DFT results

| formula | symmetry | case | method | remark | work function [eV] | experiment |
|---|---|---|---|---|---|---|
| monoclinic WMoIn$_2$As$_2$ | C2/m | (100) slab, 9.3 Å thick film | r²SCAN | - | 4.24 | - |
| NbSSe | P63mc | sheet, 3 layers | LDA | doubtful | 6.10 | - |
| fcc Ni | - | (110) slab, 14.7 Å thick film | GGA-PBEsol | - | 4.67 | work function = 5.04 eV (fcc, single crystal, (110) face, photoemission) |
| SnGe | P63/mmc | (11-20) surface, 4.1 Å film | LDA | - | 4.70 | - |
| orthorhombic NiGe | - | (100) slab, 7.9 Å thick film | rSCAN | - | 4.84 | - |
| tetragonal CuAl$_3$ | P4/mmm | (110) slab, 3.9 Å thick film | GGA-PBE | - | 4.43 | - |
| SrAl4 | I4/mmm | (100) surface, 6.6 Å film | LDA | - | 4.06 | SrAl4 (body-centred tetragonal, I4/mmm): work function = 3.05 eV (film, (001) face, UPS secondary electron cutoff) |
| orthorhombic TaNbAsP | Imm2 | (010) slab, 10.2 Å thick film | GGA-PBE | - | 4.67 | - |
| YTiGe | P4/nmm | (100) surface, 10.0 Å film | LDA | - | 3.70 | - |
| 4H-Ge | P6$_3$/mmc | (0001) slab, 20.0-Å-thick slab passivated with hydrogen | GGA-PBE | - | 4.33 | - |
| orthorhombic ZrTi$_2$N$_3$ | Immm | (001) slab, 9.2 Å thick film | r²SCAN | - | 3.23 | - |
| orthorhombic Nb$_2$VSn | Ama2 | (010) slab, 7.3 Å thick film | GGA-PBE | - | 4.44 | - |
| tetragonal Hf$_2$TiN$_3$ | I4/mmm | (110) slab, 6.7 Å thick film | GGA-PBE | - | 2.32 | - |
| body-centered cubic Mo | - | (110) slab, 8.9 Å thick film | PBE+rVV10L | - | 4.74 | work function = 4.95 eV ((110) face) |
| OsRuB4 | Pmm2 | (110) surface, 4.9 Å film | r²SCAN | - | 5.37 | - |
| MgAg$_3$ | - | (111) surface slab, about 7 Å thick, with titanium in place of the outermost magnesium | GGA-PBEsol | - | 4.35 | - |
| L10 NiFe | P4/mmm | (101) slab, 8.1 Å thick film | GGA-PBEsol | - | 5.05 | - |
| orthorhombic ZrSi$_2$ | Fddd | (110) slab, 4.4 Å thick film | GGA-PBEsol | - | 3.33 | ZrSi2 (Cmcm): work function = 3.8 eV (298 K) |
| hexagonal MoIr | P$\bar{6}$m2 | (11$\bar{2}$0) slab, 6.8 Å thick film | LDA | - | 4.68 | - |
| MoSe2 | - | V substituting for Mo in a sheet, 14.3% V | GGA-PBEsol | - | 5.41 | - |
| monoclinic ordered NiP$_{0.5}$As$_{0.5}$ | C2/m | (010) slab, 7.0 Å thick film | r²SCAN | - | 4.95 | - |
| trigonal TiCrSb$_2$ | P$\bar{3}$m1 | (10$\bar{1}$0) slab, 14.0 Å thick film | r²SCAN | doubtful | 4.90 | - |
| orthorhombic CuAs$_2$ | Pnnm | (100) slab, 4.7 Å thick film | GGA-PBE | - | 4.89 | - |
| rock salt SnSe | - | (110) slab, 19.2 Å thick film | GGA-PBEsol | - | 4.20 | SnSe (Pnma): work function = 3.9 eV |
| tetragonal ZrCuSiAs | P4/nmm | (100) slab, 3.6 Å thick film | optB88-vdW | - | 4.77 | - |
| hexagonal Hf$_3$Sb | P6$_3$/mmc | (0001) slab, 7.7 Å thick film | GGA-PBE | - | 4.03 | - |
| ZrVSe2Te2 | Pm | sheet, 1 layer | r²SCAN | doubtful | 5.09 | - |
| monoclinic ordered Hf$_{0.5}$Zr$_{0.5}$Si | P2$_1$/m | (100) slab, 10.6 Å thick film | GGA-PBE | - | 3.62 | - |
| rhombohedral InSbSeTe$_2$ | R3m | 2D slab, thickness of 3 layers | r2SCAN+D3(BJ) | doubtful: the k-mesh, or the interpolation on it, may be too coarse | 5.69 | - |
| monoclinic TaW | P2/m | (100) slab, 3.8 Å thick film | GGA-PBE | - | 3.99 | - |
| tetragonal WCu | P4/mmm | (110) slab, 3.7 Å thick film | GGA-PBE | - | 4.34 | - |
| ilmenite-type NiTiO$_3$ | - | (0001) slab, 4.5 Å thick film | GGA-PBEsol | doubtful | 2.21 | - |